Calculated properties

crystal	symmetry	case	theory	remark	result	observed
hexagonal Mo<sub>3</sub>AlC<sub>2</sub>	#194	-	DFT (PBEsol)	-	calculated band gap E<sub>g</sub> 0.00 eV	-
orthorhombic K<sub>2</sub>CuC<sub>2</sub>O<sub>6</sub>	#43	pressure: 6 GPa	r2SCAN+D3(BJ)	-	net magnetization 0.09 Bohr magnetons per atom	-
monoclinic Ca<sub>2</sub>Sc<sub>3</sub>Se<sub>6</sub>	#12	-	r2SCAN meta-GGA	-	Θ<sub>D</sub> (elastic) 338.9 K	-
tetragonal Y<sub>2</sub>RePt<sub>3</sub>Si<sub>4</sub>	#115	-	DFT (PBEsol)	-	volume 16.8 Å3/atom	-
tetragonal Ti<sub>4</sub>RuCo<sub>4</sub>Ni	#123	(001) plane strained biaxially by -1.5%	PET-OMat-S (machine-learned potential)	-	E<sub>strained</sub> − E<sub>unstrained</sub> 6.100 meV per atom; avg. in-plane stress (+ = tension) -5.027 GPa	-
monoclinic Ca<sub>3</sub>Ga<sub>4</sub>Sn<sub>2</sub>	#12	-	DFT (PBEsol)	-	Sn-site bond length averaged over the 3 nearest neighbours 2.687 Å	-
InBi	P4/nmm	+1.6% biaxial strain in the (110) plane	DFT (PBEsol)	doubtful: it relaxed to a cell whose proportions differ from the given one's by over 8%	volume 29.9 Å3/atom	unstrained InBi (P4/nmm): volume = 29.88 Å³/atom (diffraction)
hexagonal Mg<sub>3</sub>Y<sub>3</sub>RhCuZn	#189	-	PET-OMat-S (machine-learned potential)	-	volume 21.7 Å3/atom	-
monoclinic Si<sub>7</sub>C	#6	-	HSE06 hybrid DFT	doubtful: it includes the strain energy of another functional's geometry	heat of formation 0.18 eV atom⁻¹	-
AuHg2InS4	Cm	-	r2SCAN meta-GGA	-	heat of formation -0.29 eV atom⁻¹	-
orthorhombic Na<sub>2</sub>AuBi	#63	-	DFT (PBEsol)	-	Θ<sub>D</sub> (elastic) 152.2 K	-
trigonal Ir<sub>2</sub>CoPdSi<sub>2</sub>	#156	-	DFT (PBEsol)	-	heat of formation -0.45 eV atom⁻¹	-
tetragonal Fe<sub>5</sub>WSi<sub>4</sub>	#123	-	DFT (PBEsol)	without LO-TO splitting	highest-frequency Γ mode without LO–TO splitting 494 cm^-1	-
trigonal NbCo<sub>2</sub>Cu<sub>3</sub>Al<sub>2</sub>	#156	-	SevenNet-0 (machine-learned potential)	-	VRH shear modulus G 33.36 GPa; Young's modulus (Voigt–Reuss–Hill average) 93.59 GPa; elastic tensor component C<sub>11</sub> 207.7 GPa; elastic tensor component C<sub>12</sub> 152.9 GPa; elastic tensor component C<sub>13</sub> 113.5 GPa; elastic tensor component C<sub>33</sub> 268.1 GPa	-
CsSnBiBr6	P312	-	PET-OMat-S (machine-learned potential)	-	heat of formation -1.18 eV atom⁻¹	-
tetragonal KHBr<sub>2</sub>	#140	shear strain of +4.5% between the [001] and [100] directions	HSE06 hybrid DFT	-	calculated band gap E<sub>g</sub> 5.56 eV	-
Ti3Ru5Al4	Pmm2	-	r2SCAN meta-GGA	-	calculated band gap E<sub>g</sub> 0.00 eV	-
trigonal CsGeO<sub>6</sub>Cl	#149	uniaxially strained by +1.6% along [11-20], zero transverse strain	optB88-vdW	doubtful	direction-averaged hole mass m<sub>h</sub> (harmonic mean) 6.155 m0	-
triclinic C<sub>26</sub>H<sub>26</sub>F<sub>2</sub>N<sub>2</sub>S<sub>3</sub>	#2	-	TM	doubtful: it includes the strain energy of another functional's geometry	heat of formation -0.11 eV atom⁻¹	-
CsCl-type RuGa	-	(001) plane strained biaxially by +1.5%	optB88-vdW	-	min. optical phonon freq. at Γ (imag. as negative) 196.9 cm^-1	-
orthorhombic MoTlOF<sub>2</sub>	#74	C2/m configuration	RPA@r2SCAN	doubtful: it includes the strain energy of another functional's geometry	heat of formation -1.70 eV atom⁻¹	-
ZrIr2SiGe	I4mm	-	DFT (PBEsol)	-	volume 15.9 Å3/atom	-
tetragonal TaMo<sub>2</sub>B<sub>2</sub>	#127	(001) plane strained biaxially by +0.8%	HISS	-	DOS within ~0.2 eV of E<sub>F</sub> 0.360 states/eV per atom; E<sub>strained</sub> − E<sub>unstrained</sub> 3.390 meV per atom; avg. in-plane stress (+ = tension) 5.593 GPa	-
tetragonal KNaCdSnS<sub>4</sub>	#82	shear strain of +0.75% between the [100] and [001] directions	DFT (PBEsol)	-	direction-averaged hole mass m<sub>h</sub> (harmonic mean) 0.838 m0; E<sub>strained</sub> − E<sub>unstrained</sub> 0.056 meV per atom; shear stress 0.092 GPa	-
orthorhombic WMoRuNi	#25	-	HSE06 hybrid DFT	-	calculated band gap E<sub>g</sub> 0.00 eV	-
tetragonal NaRuFeP2	I-4m2	-	r2SCAN meta-GGA	-	volume 14.5 Å3/atom	-
rhombohedral Fe<sub>6</sub>IrGa	#166	-	HSE12	-	calculated band gap E<sub>g</sub> 0.00 eV	-
monoclinic C<sub>2</sub>H<sub>8</sub>IN	#12	-	rVV10	doubtful	direction-averaged hole mass m<sub>h</sub> (harmonic mean) 1.687 m0	-
D0a MoNi<sub>3</sub>	-	(001) plane strained biaxially by +1.6%	EAM (force field)	-	volume 12.0 Å3/atom	unstrained MoNi3 (Pmmn): volume = 11.90 Å³/atom (diffraction)
Ta4Os2NiPdSn4	I-4	-	r2SCAN+rVV10	doubtful	direction-averaged hole mass m<sub>h</sub> (harmonic mean) 0.465 m0	-
tetragonal CaLiSeF	#129	-	PET-MAD-S 1.6 (machine-learned potential)	-	heat of formation -2.70 eV atom⁻¹	-
tetragonal RuRh<sub>8</sub>	#139	(001) plane strained biaxially by +1%	r2SCAN meta-GGA	-	strain perpendicular to the (001) plane -0.857 %	-